Calculated properties

compound	space group	system	functional	result	observed
MgV4O10	P-1	-	r²SCAN+U shifted to the HSE06 gap	refractive index at long wavelengths 2.03; electronic permittivity 4.12; refractive index at 589 nm 2.11; birefringence at long wavelengths 0.191; birefringence at 589 nm 0.235; Abbe number 16	-
BiSbTe2	P3m1	-	HSE06	calculated band gap with spin-orbit coupling 0.00 eV	-
TaFeRuGa	F-43m	99Ru Mössbauer spectroscopy	r²SCAN	isomer shift against Ru metal (Ru) -0.23 mm/s; quadrupole coupling (Ru) 0.00 mm/s	-
CsKIn2Cl4	P2/m	-	r²SCAN+rVV10	field gradient Vzz (Cs) -2.63 ×10²¹ V/m²; field gradient's asymmetry (Cs) 0.87; quadrupole coupling size (Cs) 0.218 MHz; highest NQR line (Cs) 0.043 MHz; field gradient Vzz (K) 0.47 ×10²¹ V/m²; field gradient's asymmetry (K) 0.83	-
C14H14N4O4Zn	Cc	-	r²SCAN+rVV10	bulk modulus 15 GPa	-
TbNi2P2	I4/mmm	-	r²SCAN	volume 14 Å³ per atom	volume = 14.01 Å³/atom (diffraction)
CaAuSi	P6_3/mmc	-	r²SCAN	field gradient Vzz (Ca) -0.71 ×10²¹ V/m²; field gradient's asymmetry (Ca) 0.00; quadrupole coupling size (Ca) 0.696 MHz; highest NQR line (Ca) 0.149 MHz; field gradient Vzz (Si) 0.98 ×10²¹ V/m²; field gradient's asymmetry (Si) 0.00	-
Tl2CaBr4	Pbam	-	r²SCAN+rVV10	mean Bader basin volume (Tl) 32.2 Å³; mean Bader basin volume (Ca) 13.8 Å³; mean Bader basin volume (Br) 38.2 Å³	-
Sc2HfPt9	P4/mmm	-	r²SCAN	states at the Fermi level per eV per atom of its element (Sc 3d) 0.12; states at the Fermi level per eV per atom of its element (Hf 5d) 0.15; states at the Fermi level per eV per atom of its element (Pt 5d) 0.60	-
HfGaGe	Cmcm	-	r²SCAN	absorption of a small sphere in water (400 to 700 nm) 9.5 μm²/μm³; absorption of a small sphere in water (700 to 1350 nm) 6.1 μm²/μm³	-
CsLiVCl6	P312	-	r²SCAN+U+rVV10	Curie temperature 2.0 K; mean field temperature 4.1 K; Curie Weiss temperature 4.1 K; magnon bandwidth 3.2 meV	-
Ti2CrFeIr2Al2	P-4m2	193Ir Mössbauer spectroscopy	r²SCAN	mean isomer shift against Ir metal 0.97 mm/s	-
Fe5Co6Ge	Immm	-	r²SCAN	nearest neighbours (Fe–Co) 2.44 Å; nearest neighbours (Co–Ge) 2.48 Å	-
Sr2Cu2In3	C2/m	-	r²SCAN	volume 25 Å³ per atom	-
RbFeOsP2	I-4m2	-	r²SCAN	electrons per atom (filled shells, Rb 4p) 6.0; band centre from the Fermi level (filled shells, Rb 4p) -11.95 eV; electrons per atom (filled shells, Fe 3d) 6.8; band centre from the Fermi level (filled shells, Fe 3d) -2.31 eV; electrons per atom (filled shells, Os 5d) 7.1; band centre from the Fermi level (filled shells, Os 5d) -3.31 eV	-
NaBi2IrO6	P2_1/c	-	r²SCAN	nearest neighbours (Ir–O) 1.91 Å; nearest neighbours (Bi–O) 2.26 Å; nearest neighbours (Na–O) 2.34 Å	-